Benchmark for Er2Te4SO14 (P-1)

Volume. Calculations give 14.18 Å³/atom with DFT (r2SCAN). Experiment gives 14.03 Å³/atom (100 K, diffraction).